tetragonal Al₃Tc₄ (I4/mmm) was studied in r²SCAN, where its ρ(300 K) for 8 nm × 8 nm wire (r2SCAN, SOC-corrected where applicable) equals 30.7 micro-ohm cm, its Drude relaxation time at 300 K (r2SCAN, with any spin-orbit correction) equals 20.0 fs, its phonon contribution to the resistivity at 77 K from Ziman's formula with the r2SCAN functional and any spin-orbit coupling (SOC) correction equals 2.49 micro-ohm cm, its plasma energy ħω_p calculated with r2SCAN, including any SOC shift equals 3.26 eV, its phonon-limited (1/ρ)(dρ/dT) at T = 300 K equals 0.390 % per K and its resistivity along the most resistive direction divided by that along the least resistive (r²SCAN, any spin-orbit correction included) equals 5.20.
Ag2HfTe3 (C2/m) was studied in r²SCAN, where its high-frequency dielectric constant ε_∞ (r2SCAN) equals 11.18.
Measurements on KAsO3 (P21/c) find a volume of 17.39 Å³/atom (300 K, diffraction). triclinic KAsO₃ (P1̄) was studied in r²SCAN, where its average volume per atom equals 17.6 A^3/atom.
tetragonal SnGaAu (P4/nmm) was studied in r2SCAN, from the Fermi surface, where its average plasma frequency equals 6.40 eV.
monoclinic Ga₂Cu₂Te₃S (C2) was studied in HSEsol, where its average volume per atom equals 24.3 A^3/atom.
Within r²SCAN, NaAuBi (F-43m) is found to have a formation energy of -0.31 eV per atom.
Within HSE, monoclinic TiMgHo₂O₆ (P2₁/c) (remark: 4f levels left out) is found to have a theoretical smallest direct gap of 5.14 eV and a theoretical E_g^SOC of 4.97 eV.
A (112̄0) slab of hexagonal Ta₃Te₄ (P6₃/m) was studied in r2SCAN+rVV10, where its surface energy equals 0.77 J/m^2.
Within r²SCAN, cubic Ta₃ZrN₄ (Pm3̄m) is found to have a formation energy of -1.20 eV per atom.
Within r²SCAN, monoclinic NiFe₃P₄ (Pm) is found to have an average volume per atom of 11.6 A^3/atom.
Within r²SCAN, orthorhombic AuPd₃Mg₂ (Cmmm) is found to have a charge-current spin polarization P_j (majority spin positive) of 0.00 %, a minimum plasma frequency over all directions of 5.27 eV, an ω_p (maximum over directions) of 6.87 eV, a ρλ product of 13.5 10⁻¹⁶ Ω m², a best-axis ρλ product of 10.8 10⁻¹⁶ Ω m² and a (ρλ)_max (worst axis) of 16.5 10⁻¹⁶ Ω m².
As measured, ZrLi4O4 (phase not stated) has a formation enthalpy of -567 kcal/mol (single crystal, 298 K). orthorhombic ZrLi₄O₄ (Cmcm) was studied in r²SCAN, where its formation energy equals -2.59 eV per atom.
tetragonal GaMg₂CuSe₄ (I4̄2m) was studied in HSE06, with r2SCAN's spin-orbit correction, where its theoretical energy gap of the photodiode's absorbing layer equals 2.19 eV.
Within PBEsol, with HSE06's band energies, monoclinic AlRb₆Sb₃ (P2₁/m) is found to have an acoustic-phonon resistivity share ρ_ac/ρ for electrons (nearest 5%) of 0.00 %, an electron momentum relaxation time of 24 fs, an electron mobility μ_e along the most favorable axis, from full electron–phonon matrix elements of 210 cm²/(V s), a magnitude of the Seebeck coefficient at an electron concentration of 10¹⁸ cm⁻³ in that model of 310 μV/K, an n-type density-of-states effective mass from HSE06 bands of 0.23 m0 and a μ(m*_DOS/m_0)^(3/2) for electrons of 19 cm²/(V s).
Within a photodiode's simulation (drift-diffusion, with G0W0's gap and AMSET on r2SCAN's bands), orthorhombic GaDy₃O₆ (Cmc2₁) (wavelength: 213, thickness: 1200, diameter: 40, bias: 3, gap: G0W0, bands: semilocal) is found to have a photodiode quantum efficiency (QE) at 213 nm of 0.00 % and a bandwidth-efficiency product of 0.00 GHz.
Within HSE, orthorhombic BaSi₆N₈ (Imm2) is found to have a Λ at κ_cum/κ_L = 0.5 (HSE06 phonon BTE, 300 K) of 33.4 nm, a directionally averaged lattice thermal conductivity κ_L of the isotopically pure crystal at 300 K from the HSE06 phonon BTE of 21.40 W/(m·K) and a Γ_4ph/Γ_total of heat-carrying modes (300 K, BTE, HSE06) of 7.1 %.
The (150) surface of Ta3NbB (Cmcm) was studied in r2SCAN+rVV10, where its surface energy equals 3.44 J/m^2.
A (101) slab of monoclinic Al₂Ag₂Te₃Se (C2) was studied in r²SCAN, where its surface energy equals 0.36 J/m^2.
Within r²SCAN, cubic Nb₃ZrN₄ (Pm3̄m) is found to have a bulk elastic modulus of 307 GPa.
tetragonal Th₂HgN₂ (I4/mmm) was studied in r²SCAN, where its average volume per atom equals 21.7 A^3/atom.
A (100) slab of zircon-type DyAsO₄ was studied in r²SCAN (remark: 4f levels left out), where its ionization potential equals 7.80 eV.
rhombohedral In₃Se₄ (R3̄m) was studied in phonons alone in r2SCAN, at 300 K, where its electron MFP at 300 K from r²SCAN equals 5.1 nm.
Hf3O3N2 (Cmcm) was studied in HSE, where its κ_lat (a axis, 300 K, HSE06 BTE) equals 17.28 W/(m·K), its κ_L along b at 300 K (BTE, HSE06) equals 12.89 W/(m·K), its κ_L along c at 300 K (HSE06, phonon BTE) equals 18.45 W/(m·K), its Λ at κ_cum/κ_L = 0.5 (HSE06 phonon BTE, 300 K) equals 108.9 nm, its directionally averaged lattice thermal conductivity κ_L of the isotopically pure crystal at 300 K from the HSE06 phonon BTE equals 16.27 W/(m·K) and its Γ_4ph/Γ_total of heat-carrying modes (300 K, BTE, HSE06) equals 4.7 %.
Within strained cells' levels (r2SCAN, without spin-orbit coupling), tetragonal AlInAg₂Te₄ (I4̄) is found to have a deformation potential Ξ of the conduction band of 5.6 eV.